First-principles data

Compound & Symmetry & Case & measured & Theory & Remark & Result \\
\hline
HfZr₃CN₃ & P3m1, #156 & +0.75% shear strain between [1-100] and [0001] & - & r2SCAN meta-GGA & - & mean distance to the nearest neighbour 2.274 Å; shortest distance from Zr to its first shell of neighbours 2.276 Å; longest distance from Zr to its first shell of neighbours 2.374 Å \\
Y₃Sc₄N₇ & R3̄m, #166 & R-3m order with 14% unlike pairs & - & DFT-LDA & doubtful: it includes the strain energy of another functional's geometry & energy relative to the R3m order 1.365 meV/atom \\
SbVCl₄I₄ & Pmmm, #47 & +1.5% shear strain between [100] and [001] & - & DFT-LDA & - & magnetic moment 0.07 μB per atom \\
Ag₂LiScCl₆ & Fm3̄m, #225 & at 3 GPa & - & r2SCAN meta-GGA & - & hole mass (harmonic mean over directions) 1.241 m_e \\
SbVSe₄ & P6̄m2, #187 & +2% biaxial strain in the (0001) plane & - & PBE+D3(BJ) & - & density of states within about 0.2 eV of the Fermi level 0.492 states/eV per atom; spin polarisation near the Fermi level -6.51 %; largest spin moment on one atom 1.042 μB; energy relative to the unstrained cell 6.476 meV/atom; mean in-plane stress, positive in tension 2.100 GPa \\
Lu₄PO₄Cl & C2/m, #12 & - & - & HSE06@PBE & - & theoretical band gap 1.34 eV \\
PbHg₂ZnTe₄ & Aem2, #39 & - & - & MACE-MPA-0 (machine-learned potential) & - & volume 38.2 Å³ per atom \\
ordered GaP₀.₅As₀.₅ & P4̄m2, #115 & +1% biaxial strain in the (100) plane, other dimensions held & GaP0.5As0.5 (alloy, F-43m): smallest direct gap 2.04 eV (polycrystal, 1e+17 carriers per cm³, 300 K, electroreflectance) & GW (G₀W₀@PBE) & - & theoretical smallest direct gap 1.698 eV \\
Li₂Si₂O₅ & Ccc2, #37 & +3% biaxial strain in the (001) plane & - & PET-MAD-S 1.6 (machine-learned potential) & - & energy relative to the unstrained cell 11.07 meV/atom; mean in-plane stress, positive in tension 5.062 GPa \\
ordered Hg₀.₅Zn₀.₅S & P6₃mc, #186 & - & - & PET-MAD-S 1.6 (machine-learned potential) & - & shear modulus (Hill average) 20.28 GPa; Young's modulus (Hill average) 54.92 GPa; elastic constant C11 85.78 GPa; elastic constant C12 48.85 GPa; elastic constant C13 46.13 GPa; elastic constant C33 115.6 GPa \\
MgSiO₃ & Cm, #8 & -1.5% biaxial strain in the (100) plane & unstrained MgSiO3 (Pbca): volume 10.41 Å³/atom (diffraction) & SevenNet-0 (machine-learned potential) & doubtful: it relaxed to a cell whose proportions differ from the given one's by over 8% & volume 10.5 Å³ per atom \\
Zn₃O₂Se & P6̄m2, #187 & at 5 GPa & - & GGA-PBEsol & - & volume 14.2 Å³ per atom \\
EuTm₂O₄ & Pnma, #62 & - & - & PBE+U & - & formation energy -3.80 eV per atom \\
Al₆P₅As & C222, #21 & - & - & GFN1-xTB (tight binding) & - & bulk modulus 70 GPa \\
CuGaSTe & Amm2, #38 & - & - & GGA-PBEsol & - & formation energy -0.32 eV per atom \\
YScInAlO₆ & R3, #146 & - & - & DFT-LDA & - & theoretical band gap 3.52 eV \\